At the rVV10 level, a Se<sub>O</sub> center in montroydite (mercuric oxide) (space group Pnma, #62) (1 in 16) shows a computed max. energy gap near E<sub>F</sub> of 0.848 eV and a computed energy gap between occupied and unoccupied states of 0.848 eV. Experimentally, undoped HgO (Pnma) has a band gap of 2.2 eV.
According to DD-r2SCANH, a Ge<sub>Sb</sub> center in cesium rubidium cadmium antimonide CsRbCd<sub>2</sub>Sb<sub>2</sub> (space group P-3m1, #164) (1 in 8) (remark: doubtful: the run may have ended in a false, metastable or unconverged electronic or spin state) has a computed max. energy gap near E<sub>F</sub> of 0.516 eV, a computed energy gap between occupied and unoccupied states of 0.000 eV, a net spin magnetic moment per cell of 0.000 μ_B and a highest spin moment of any atom of 0.000 μ_B.
At the r2SCAN0 level, a Ni<sub>Al</sub> center in Al<sub>2</sub>SiS (space group I-42d, #122) (1 in 32) shows a computed max. energy gap near E<sub>F</sub> of 2.362 eV, a computed energy gap between occupied and unoccupied states of 2.362 eV, a net spin magnetic moment per cell of 1 μ_B and a highest spin moment of any atom of 0.981 μ_B.
According to DFT (r2SCAN), an I<sub>Se</sub> center in Mo<sub>2</sub>SeTe<sub>3</sub> (space group P2/m, #10) (1 in 4) has a computed max. energy gap near E<sub>F</sub> of 0.478 eV and a computed energy gap between occupied and unoccupied states of 0.000 eV.
According to hybrid DFT (HSE06), a neutral v<sub>Ge</sub> center (6-fold site) in Sn<sub>3</sub>Ge<sub>2</sub>SiN<sub>8</sub> (space group R3m, #160) (56-atom cell) has a computed max. energy gap near E<sub>F</sub> of 1.156 eV, a net spin magnetic moment per cell of 4 μ_B and a highest spin moment of any atom of 0.527 μ_B.
At the r2SCAN0 level, a Ga<sub>Zn</sub> center in potassium zinc antimonide K<sub>4</sub>ZnSb<sub>2</sub> (space group R-3m, #166) (1 in 4) (remark: doubtful: differences from other cells or methods may come from unequal k-meshes, smearings or other settings) shows a computed max. energy gap near E<sub>F</sub> of 1.276 eV.
At the DD-PBE0 level, a Hf<sub>Zr</sub> center in ZrTeSe<sub>4</sub> (space group P2/m, #10) (1 in 4) shows a computed max. energy gap near E<sub>F</sub> of 0.964 eV and a computed energy gap between occupied and unoccupied states of 0.964 eV.
At the PBE0-1/3 level, a Cl<sub>S</sub> center in stannite-type copper zinc germanium sulfide (5% Cl) (remark: doubtful) shows a computed max. energy gap near E<sub>F</sub> of 2.281 eV. Measurements on undoped Cu2ZnGeS4 (stannite, I-42m) find a band gap of 2.25 eV (300 K, direct).
At the hybrid DFT (HSE06) level, a Sr<sub>Y</sub> center (site 2 of 2) in yttrium indium oxide (space group P6<sub>3</sub>cm, #185) (1 in 6) shows a computed max. energy gap near E<sub>F</sub> of 3.211 eV, a computed energy gap between occupied and unoccupied states of 0.000 eV, a net spin magnetic moment per cell of 1 μ_B and a highest spin moment of any atom of 0.096 μ_B. Experiment gives undoped YInO3 (P63cm) a band gap of 3.8 eV (powder, diffuse reflectance edge).
At the hybrid DFT (HSE06) level, Si substituting for In in In2Ge2O7 (space group Fd-3m) (1 in 8) shows a computed max. energy gap near E<sub>F</sub> of 2.773 eV and a computed energy gap between occupied and unoccupied states of 0.000 eV. Measurements on undoped In2Ge2O7 (C2/m) find a band gap of 4.43 eV.
At the hybrid DFT (HSE06) level, an Ir<sub>Si</sub> center in orthorhombic silicon disulfide (space group Ibam, #72) (1 in 16) (remark: doubtful) shows a computed max. energy gap near E<sub>F</sub> of 1.464 eV.
According to PBEsol+D3, Ge substituting for Zn in zinc-blende ZnSe (space group F-43m) (1 in 16) has a computed max. energy gap near E<sub>F</sub> of 0.878 eV and a computed energy gap between occupied and unoccupied states of 0.878 eV. When undoped ZnSe (zincblende, F-43m) is measured, the band gap is 2.7 eV (298 K).
According to mTASK, a Ca<sub>Y</sub> center in barium yttrium tantalate (space group I4/m, #87) (1 in 4) has a computed max. energy gap near E<sub>F</sub> of 5.054 eV and a computed energy gap between occupied and unoccupied states of 0.000 eV. Measurements on undoped Ba2YTaO6 (Fm-3m) find a band gap of 4.6 eV (powder, diffuse reflectance).
According to hybrid DFT (HSE06), a neutral v<sub>Ge</sub> center (site 2 of 3) in Ge<sub>5</sub>Si<sub>7</sub> (space group P2, #3) (48-atom cell) has a computed max. energy gap near E<sub>F</sub> of 0.318 eV and a computed energy gap between occupied and unoccupied states of 0.000 eV.
According to hybrid DFT (HSE06), As substituting for Se in Zn7S4Se3 (space group R3) (1 in 6) has a computed max. energy gap near E<sub>F</sub> of 2.240 eV and a computed energy gap between occupied and unoccupied states of 0.000 eV.
At the r2SCAN+rVV10 level, the barium gallium oxide BaGa<sub>4</sub>O<sub>7</sub> (space group Pmn2<sub>1</sub>, #31) shows a computed max. energy gap near E<sub>F</sub> of 3.438 eV and a computed energy gap between occupied and unoccupied states of 3.438 eV.
According to hybrid DFT (HSE06), a Ge<sub>Ga</sub> center in Al<sub>2</sub>GaBN<sub>4</sub> (space group I-4, #82) (1 in 5) has a computed max. energy gap near E<sub>F</sub> of 4.206 eV and a computed energy gap between occupied and unoccupied states of 0.000 eV.
According to hybrid DFT (HSE06), a neutral v<sub>O</sub> center (next to 2 Ge and 1 Pd) in a sheet of Pd<sub>2</sub>GeO<sub>6</sub> (27-atom cell) has a computed max. energy gap near E<sub>F</sub> of 1.902 eV and a computed energy gap between occupied and unoccupied states of 1.902 eV.
At the hybrid DFT (HSE06) level, W3MoS7Se (space group Pm) shows a computed max. energy gap near E<sub>F</sub> of 1.338 eV and a computed energy gap between occupied and unoccupied states of 1.338 eV.
At the hybrid DFT (HSE06) level, Te substituting for I in a sheet of RhClI2 (1 in 16) shows a computed max. energy gap near E<sub>F</sub> of 1.648 eV, a computed energy gap between occupied and unoccupied states of 1.648 eV, a net spin magnetic moment per cell of 1 μ_B and a highest spin moment of any atom of 0.441 μ_B.
According to GW (G₀W₀@r2SCAN), the magnesium niobium oxide Mg<sub>3</sub>Nb<sub>6</sub>O<sub>11</sub> (space group P-3m1, #164) has a computed max. energy gap near E<sub>F</sub> of 1.175 eV and a computed energy gap between occupied and unoccupied states of 1.175 eV.
According to hybrid DFT (HSE06), a Hg<sub>Zn</sub> center in defect chalcopyrite zinc aluminum telluride (1 in 5) has a computed max. energy gap near E<sub>F</sub> of 2.407 eV and a computed energy gap between occupied and unoccupied states of 2.407 eV.
According to DFT-PBEsol, a neutral S-on-P antisite in KNa2PO3S (space group Cm) (32-atom cell) (remark: doubtful) has a computed max. energy gap near E<sub>F</sub> of 1.728 eV.
At the DD-r2SCANH level, a P<sub>N</sub> center (next to 2 In and 4 Sc) in yttrium scandium indium nitride YSc<sub>2</sub>In<sub>3</sub>N<sub>6</sub> (space group Pmmm, #47) (1 in 12) shows a computed max. energy gap near E<sub>F</sub> of 0.615 eV and a computed energy gap between occupied and unoccupied states of 0.615 eV.
According to hybrid DFT (HSE06), the copper tantalum niobium selenide Cu<sub>6</sub>TaNbSe<sub>8</sub> (space group I-4m2, #119) has a computed max. energy gap near E<sub>F</sub> of 2.365 eV and a computed energy gap between occupied and unoccupied states of 2.365 eV.
According to hybrid DFT (HSE06), post-perovskite magnesium metagermanate has a computed max. energy gap near E<sub>F</sub> of 4.593 eV and a computed energy gap between occupied and unoccupied states of 4.593 eV. In experiments on MgGeO3 (Pbca), the optical gap is 5.68 eV (polycrystal, 295 K, diffuse reflectance).
At the B1WC level, a neutral v<sub>Ge</sub> center (site 2 of 2) in 4H-germanium carbide (32-atom cell) shows a computed max. energy gap near E<sub>F</sub> of 1.101 eV and a computed energy gap between occupied and unoccupied states of 0.000 eV.
At the HSE12 level, a nanosheet of scandium indium sulfide ScInS<sub>3</sub> shows a computed max. energy gap near E<sub>F</sub> of 3.382 eV and a computed energy gap between occupied and unoccupied states of 3.382 eV.
According to DFT (r2SCAN), ordered MoS$_{0.25}$Se$_{0.25}$Te$_{1.5}$ (space group P1, No. 1) has a computed max. energy gap near E<sub>F</sub> of 0.466 eV and a computed energy gap between occupied and unoccupied states of 0.466 eV.
According to PBE0, Hf<sub>3</sub>S<sub>2</sub>SeTe<sub>3</sub> (space group P31m, #157) (remark: doubtful) has a computed max. energy gap near E<sub>F</sub> of 1.336 eV and a computed energy gap between occupied and unoccupied states of 1.336 eV.
At the TASK level, a neutral Mg<sub>i</sub> center in Fe<sub>2</sub>MgP<sub>2</sub>O<sub>8</sub> (space group P1, #1) (26-atom cell) (remark: doubtful) shows a computed max. energy gap near E<sub>F</sub> of 0.800 eV.
According to HSEsol, an In<sub>Hg</sub> center in HgCu<sub>2</sub>GeS<sub>3</sub>Se (space group Cm, #8) (1 in 4) has a computed max. energy gap near E<sub>F</sub> of 0.591 eV and a computed energy gap between occupied and unoccupied states of 0.000 eV.